We ran r2SCAN+rVV10 shifted to the HSE06 gap on KNpI6 (C2/m) and found that its b-axis refractive index at 589 nm is 1.87, its index of refraction at 589 nm almost perpendicular to the ab-plane is 2.05 and its refractive index at 589 nm for light polarized at 4° to a is 2.22.

We ran r2SCAN shifted to the HSE06 gap on Na2EuIO6 (P21/c) and found that its refractive index (589 nm, 10° from c) is 1.83, its n(589 nm) nearly ⊥ bc is 1.85 and its b-axis refractive index at 589 nm is 1.89.

We ran r2SCAN shifted to the HSE06 gap on K2BaCeF8 (I-4m2) and found that its no(589 nm) is 1.54 and its refractive index for 589 nm light polarised parallel to the c-axis is 1.55.

When TlCu2TaS4 (Ama2) is calculated with r2SCAN shifted to the HSE06 gap, the refractive index along the a axis at 589 nm is 2.64, the b-axis refractive index at 589 nm is 2.65 and the refractive index for 589 nm light polarised parallel to the c-axis is 2.76.

We ran r2SCAN+rVV10 shifted to the HSE06 gap on Na2Ag2TiS4 (I-42m) and found that its no(589 nm) is 2.37 and its refractive index for 589 nm light polarised parallel to the c-axis is 2.22.

We ran r2SCAN+rVV10 shifted to the HSE06 gap on Cs4US4 (I-42m) and found that its no(589 nm) is 1.89 and its refractive index for 589 nm light polarised parallel to the c-axis is 1.90.

When KV4O8 (C2/m) is calculated with r2SCAN+U shifted to the HSE06 gap, the b-axis refractive index at 589 nm is 2.23, the refractive index at 589 nm for light polarized at 19° to a is 2.29 and the refractive index (589 nm, 20° from c) is 2.92.

We ran r2SCAN+rVV10 shifted to the HSE06 gap on Mn3GeS7 (P1) and found that its refractive index (589 nm, 41° from c) is 3.15, its refractive index at 589 nm for light polarized at 27° to a is 3.65 and its n (λ = 589 nm, E at 27° to b) is 4.30.

We ran r2SCAN shifted to the HSE06 gap on LaCu3S3 (R-3) and found that its no(589 nm) is 3.13 and its refractive index for 589 nm light polarised parallel to the c-axis is 3.43.

We ran r2SCAN shifted to the HSE06 gap on BaAs2O6 (C2/c) and found that its refractive index (589 nm, 61° from c) is 1.76, its b-axis refractive index at 589 nm is 1.82 and its refractive index at 589 nm for light polarized at 23° to a is 1.82.

When AgInHfS4 (Imma) is calculated with r2SCAN shifted to the HSE06 gap, the refractive index along the a axis at 589 nm is 3.15, the b-axis refractive index at 589 nm is 3.17 and the refractive index for 589 nm light polarised parallel to the c-axis is 3.04.

We ran r2SCAN shifted to the HSE06 gap on RbBeRhSe3 (Cmcm) and found that its refractive index along the a axis at 589 nm is 3.53, its b-axis refractive index at 589 nm is 3.26 and its refractive index for 589 nm light polarised parallel to the c-axis is 3.47.

When Sm5Ru2O12 (C2/m) is calculated with r2SCAN shifted to the HSE06 gap, the refractive index for 589 nm light polarised parallel to the c-axis is 2.20, the index of refraction for 589 nm light polarized perpendicular to the bc-plane is 2.46 and the b-axis refractive index at 589 nm is 3.58.

We ran r2SCAN shifted to the HSE06 gap + spin-orbit coupling on PZO (Pnma) and found that its refractive index along the a axis at 589 nm is 2.51, its b-axis refractive index at 589 nm is 2.53 and its refractive index for 589 nm light polarised parallel to the c-axis is 2.54. Experiment gives PbZrO3 (Pbam) a refractive index of 2.2 (at 589 nm, greatest principal value) and a refractive index of 2.16 (at 589 nm, least principal value).

We ran r2SCAN+U shifted to the HSE06 gap on CaGeVO5 (C2/c) and found that its index of refraction for 589 nm light polarized perpendicular to the bc-plane is 1.99, its b-axis refractive index at 589 nm is 1.99 and its refractive index for 589 nm light polarised parallel to the c-axis is 2.35.

We ran r2SCAN+rVV10 shifted to the HSE06 gap on Sc2O2IBr (C2/m) and found that its index of refraction for 589 nm light polarized perpendicular to the bc-plane is 2.09, its b-axis refractive index at 589 nm is 2.15 and its refractive index for 589 nm light polarised parallel to the c-axis is 2.19.

When SnMoF6 (C2/m) is calculated with r2SCAN+U shifted to the HSE06 gap, the refractive index at 589 nm for light polarized at 51° to a is 1.67, the b-axis refractive index at 589 nm is 1.71 and the refractive index (589 nm, 16° from c) is 1.73.

We ran r2SCAN+rVV10 shifted to the HSE06 gap on Na2AgInBr6 (R3) and found that its no(589 nm) is 2.03 and its refractive index for 589 nm light polarised parallel to the c-axis is 2.06.

We ran r2SCAN+rVV10 shifted to the HSE06 gap on AgCd2AlTe4 (I-42m) and found that its no(589 nm) is 3.08 and its refractive index for 589 nm light polarised parallel to the c-axis is 3.06.

When BaYAgTe3 (C2/m) is calculated with r2SCAN+rVV10 shifted to the HSE06 gap, the refractive index at 589 nm for light polarized at 4° to a is 3.19, the index of refraction at 589 nm almost perpendicular to the ab-plane is 3.26 and the b-axis refractive index at 589 nm is 3.28.

We ran r2SCAN shifted to the HSE06 gap on RbB3H8 (Cmcm) and found that its refractive index along the a axis at 589 nm is 1.58, its b-axis refractive index at 589 nm is 1.63 and its refractive index for 589 nm light polarised parallel to the c-axis is 1.66.

We ran r2SCAN shifted to the HSE06 gap on Ga2SbS4 (P4/nnc) and found that its no(589 nm) is 2.89 and its refractive index for 589 nm light polarised parallel to the c-axis is 2.73.

When Li3CoMnO6 (C2) is calculated with r2SCAN+U shifted to the HSE06 gap, the refractive index at 589 nm normal to the ab plane is 2.62, the refractive index along the a axis at 589 nm is 3.52 and the b-axis refractive index at 589 nm is 3.51.

We ran r2SCAN shifted to the HSE06 gap on Rb2PdTe3O12 (R-3m) and found that its no(589 nm) is 2.10 and its refractive index for 589 nm light polarised parallel to the c-axis is 2.15.

When TlAmBr3 (Cmcm) is calculated with r2SCAN+rVV10 shifted to the HSE06 gap, the refractive index along the a axis at 589 nm is 2.54, the b-axis refractive index at 589 nm is 2.24 and the refractive index for 589 nm light polarised parallel to the c-axis is 2.27.

We ran r2SCAN+rVV10 shifted to the HSE06 gap on K2LiVSe4 (Fddd) and found that its refractive index along the a axis at 589 nm is 3.26, its b-axis refractive index at 589 nm is 2.70 and its refractive index for 589 nm light polarised parallel to the c-axis is 2.59.

When TlSb4F13 (I-4) is calculated with r2SCAN shifted to the HSE06 gap, the no(589 nm) is 1.71 and the refractive index for 589 nm light polarised parallel to the c-axis is 1.74.

We ran r2SCAN+rVV10 shifted to the HSE06 gap on Rb2ThI5Cl (I4mm) and found that its no(589 nm) is 2.02 and its refractive index for 589 nm light polarised parallel to the c-axis is 1.99.

When hexaiododisilane (R-3) is calculated with r2SCAN+rVV10 shifted to the HSE06 gap, the no(589 nm) is 2.25 and the refractive index for 589 nm light polarised parallel to the c-axis is 2.04.

When SrPbTe2 (P4/mmm) is calculated with r2SCAN+rVV10 shifted to the HSE06 gap, the no(589 nm) is 5.78 and the refractive index for 589 nm light polarised parallel to the c-axis is 5.52.

We ran r2SCAN shifted to the HSE06 gap on matlockite-type strontium fluorobromide (P4/nmm) and found that its no(589 nm) is 1.79 and its refractive index for 589 nm light polarised parallel to the c-axis is 1.76. When it is measured, the refractive index is 1.728 (powder, at 589 nm, in the basal plane, grain immersion in white light) and the refractive index is 1.711 (powder, at 589 nm, along c, grain immersion in white light).

We ran r2SCAN+rVV10 shifted to the HSE06 gap on K2CeSbSe4 (P2/m) and found that its refractive index at 589 nm normal to the ab plane is 2.45, its refractive index along the a axis at 589 nm is 2.73 and its b-axis refractive index at 589 nm is 2.80.